Simulation summary

At the WC level, Cd replacing Li in LiMoO4Rb (Cc, no. 9) (1 in every 4 substituted) shows a calculated widest gap in the density of states around E_F of 3.207 eV and a calculated gap between the highest occupied and lowest unoccupied levels of 0.333 eV.
According to DFT (PBEsol), the (100) facet of ordered Ba0.5Sr0.5Au2 (Immm, no. 71) (4.7 Å thick film) (remark: doubtful) has an E_vac − E_F of 3.6 eV.
According to BLYP, FeNi4Pd6Ru (C2/m, no. 12) has a calculated bandgap of 0.0 eV.
At the HSEsol level, the (100) facet of FO4Rb3 (I4/mmm, no. 139) (10.1 Å thick film) shows an E_vac − E_F of 4.1 eV.
According to DFT (r2SCAN), a neutral P-on-As antisite in Al3PAsSb (C222) (72-atom cell, from the pure elements) has a formation enthalpy of -0.1 eV.
According to DFT (PBEsol), the (110) facet of Ni2ScTi (P4/mmm, no. 123) (4.3 Å thick film) has a N(E) within ~0.2 eV of E_F of 1.042 states/eV per atom.
According to DFT (PBEsol), O3SiV (C2/c, no. 15) (remark: not the ground state) has a volume per atom of 10 Å3/atom.
According to PET-OMat-S (machine-learned potential), Al2CoPt (P21, no. 4) has a polycrystalline transverse sound velocity of 2.747 km s⁻¹ and a θ_D from elastic constants of 383.7 K.
According to rev-vdW-DF2, a neutral native In interstitial in In2PdZr (P4/mmm, no. 123) (32-atom supercell) has a N(E) within ~0.4 eV of E_F of 0.461 states/eV per atom.
At the DFT (r2SCAN) level, the (100) surface of TiCo3 (I4/mmm) (5.3 Å film) (remark: doubtful) shows a magnetization M of 0.9 Bohr magnetons per atom.
At the DFT-LDA level, the (010) facet of ordered Cd0.2Hg0.4Zn0.4Se (Imm2, no. 44) (8.3 Å thick film) shows an electron affinity of 4.6 eV.
According to rev-vdW-DF2, C2N2NiSe2 (C2/m, no. 12) has a volume per atom of 17 Å3/atom.
According to DFT (r2SCAN), As replacing Sn in Cu10Sn3 (P63/m, no. 176) (1 in every 6 substituted) has a length of lattice vector a of 7.278 Å, a c-axis lattice parameter of 7.811 Å, a mean distance between the dopant and its 13 nearest neighbours of 2.740 Å and a change in average atomic volume of -0.850 %.
According to PET-OMAD-S (machine-learned potential), VW2Si6 (C222) has a B_0 of 203 GPa.
At the DFT-LDA level, AgAl2Cu2 (P4/mbm, no. 127) shows a calculated bandgap of 0.0 eV.
At the DFT (PBEsol) level, Mo replacing Co in AlCo2Si2 (P-3m1, no. 164) (1 in every 12 substituted) shows a N(E) within ~0.4 eV of E_F of 0.410 states/eV per atom.
According to DFT (PBEsol), Cd3HgGe2Te8 (C2) has an E_form of -0.2 eV/atom.
According to DFT-LDA, a neutral missing Ca atom (site 2 of 2) in Ca4LaSe5 (I4/mmm, no. 139) (supercell size: 30 atoms, reference: pure elements) (remark: doubtful: it includes the strain energy of another functional's geometry) has a formation enthalpy of 3.1 eV.
At the DFT (PBEsol) level, In replacing Ga in Ga2SSi (I-42d, no. 122) (1 in every 20 substituted) shows a substitution energy of 0.4 eV.
According to DFT (r2SCAN), Sn replacing As (site 1 of 3) in Al6As5P (C222, no. 21) (1 in every 10 substituted) (remark: doubtful) has a total spin magnetic moment of the cell of 0.333 Bohr magnetons and a largest local spin magnetic moment μ_spin of 0.075 Bohr magnetons.
At the HLE17 level, the (11-20) facet of AgCoH6K2 (P-3m1, no. 164) (8.4 Å thick film) shows an ionization potential (IP) of 5.0 eV.
According to DFT (r2SCAN), the (100) facet of BiPt2Y2 (P4/mbm, no. 127) (3.9 Å thick film) has a mean nearest-neighbor separation of 2.919 Å, a height difference between the highest and lowest nuclei in the film of 2.901 Å and a shortest nearest-neighbor distance of 2.855 Å.
At the DFT (PBEsol) level, Ag2MgZn6 (C2/m, no. 12) shows a B_0 of 88 GPa.
At the hybrid DFT (HSE06) level, a neutral missing Sn atom (next to 3 Ge and 1 Si) in ordered Sn0.3125Ge0.375Si0.3125 (P3m1, no. 156) (64-atom supercell) shows a N(E) within ~0.4 eV of E_F of 0.108 states/eV per atom.
At the hybrid DFT (HSE06) level, KCO2H (Cmcm, no. 63) shows a length of lattice vector a of 5.908 Å, a unit-cell edge length b of 6.880 Å, a c-axis lattice parameter of 7.048 Å, a crystal density of 1.950 g/cm³, a mean nearest-neighbor separation of 1.513 Å and a shortest nearest-neighbor distance of 1.107 Å.
At the hybrid DFT (HSE06) level, the (001) surface of BaSe3 (Cmcm) (11.7 Å film) shows a calculated direct band gap of 1.510 eV. As measured, bulk BaSe3 (P-421m) has a smallest direct gap of 1.7 eV (powder, optical absorption edge).
At the hybrid DFT (HSE06) level, the (111) facet of Mg2OSc6 (Fm-3m, no. 225) (10.4 Å thick film) shows a N(E) within ~0.2 eV of E_F of 0.647 states/eV per atom.
At the vdW-DF3-opt2 level, Al2MoTi (Imm2, no. 44) shows a N(E) within ~0.2 eV of E_F of 0.721 states/eV per atom and an average Fermi velocity of 2.604 10⁵ m/s.
According to DFT (r2SCAN), the (100) surface of Ti2Se (C2/m) (13.7 Å film) has a γ_surf of 1.0 J/m2.
At the HISS level, the (001) facet of NiScTi (Pnma, no. 62) (11.0 Å thick film) (remark: doubtful: it includes the strain energy of another functional's geometry) shows a γ_surf of 2.0 J/m2.
At the DFT (PBEsol) level, the (11-20) facet of InSbTe2 (R3m, no. 160) (4.3 Å thick film) shows a mean nearest-neighbor separation of 2.876 Å, a height difference between the highest and lowest nuclei in the film of 2.422 Å and a shortest nearest-neighbor distance of 2.785 Å.
According to HSE06@PBE, the (010) surface of Cd5S3Se2 (Cm) (4.2 Å film) has a calculated direct band gap of 2.881 eV.